MoP2O7 in C2, no. 5
functional: r²SCAN+U
rigidity modulus: 50 GPa
E: 134 GPa

MnVSiO4 in Imma, no. 74
functional: r²SCAN+U
total magnetic moment per atom: 0.00 μ_B/atom

As in Im-3m, no. 229
functional: r²SCAN+rVV10
cell volume per atom: 18.6 Å³/atom
measured: As (R-3m): volume = 21.33 Å³/atom (78 K, diffraction)

Mn2GeSiTe6 in R3, transition: Curie
functional: DFT (PBE)
magnetic disordering energy: 42 meV per spin
local magnetic moment ratio m_disordered/m_ordered: 98 %
P(spin-disordered) − P(spin-ordered): -0.1 GPa

EuS2 in I4/mcm
functional: r²SCAN+rVV10
theoretical density: 5.43 g/cc
formation energy with respect to competing phases: 81 meV/atom
cohesive energy of the solid: 4.52 eV/atom
density of states at the Fermi energy: 0.08 per eV per atom

RbMgF3 in R-3, no. 148
functional: r²SCANh
cell volume per atom: 15.8 Å³/atom

RuAs in Pnma, no. 62
functional: DFT (r2SCAN)
cell volume per atom: 15.2 Å³/atom

Bi2Se3 in Fddd
functional: r²SCAN+rVV10
formation energy: -0.41 eV/atom
measured: Bi2Se3 (R-3m): formation enthalpy = -139.6 kJ/mol, or -0.2894 eV/atom (powder, 298 K, EMF of concentration cells)

ThHfTe4 in P2/m
functional: r²SCAN+rVV10
total magnetic moment per atom: 0.00 μ_B/atom

LuNi2B2 in I4/mmm, no. 139, no spin
functional: DFT (r2SCAN)
theoretical density: 9.73 g/cc
cohesive energy of the solid: 5.75 eV/atom
density of states at the Fermi energy: 0.73 per eV per atom

Na2ZnS2 in Ibam, no. 72
functional: DFT (PBE)
rigidity modulus: 13.4 GPa
E: 35 GPa

KEuTi2O6 in Cm, no. 8
functional: the free ion's multiplets
300 K effective moment of the f-block ion in the free-ion limit: 3.1 Bohr magnetons

K3Sc2Sb3 in C2/m, no. 12
functional: DFT (r2SCAN)
cell volume per atom: 36.8 Å³/atom

GeAs2-type SiP2
functional: r²SCAN+rVV10
total magnetic moment per atom: 0.00 μ_B/atom

BaFe2O4·H2O in Cm
functional: r²SCAN+rVV10
cell volume per atom: 12.0 Å³/atom

Ruddlesden–Popper Li2SrNb2O7 in I4/mmm, no. 139
functional: DFT (r2SCAN)
total magnetic moment per atom: 0.00 μ_B/atom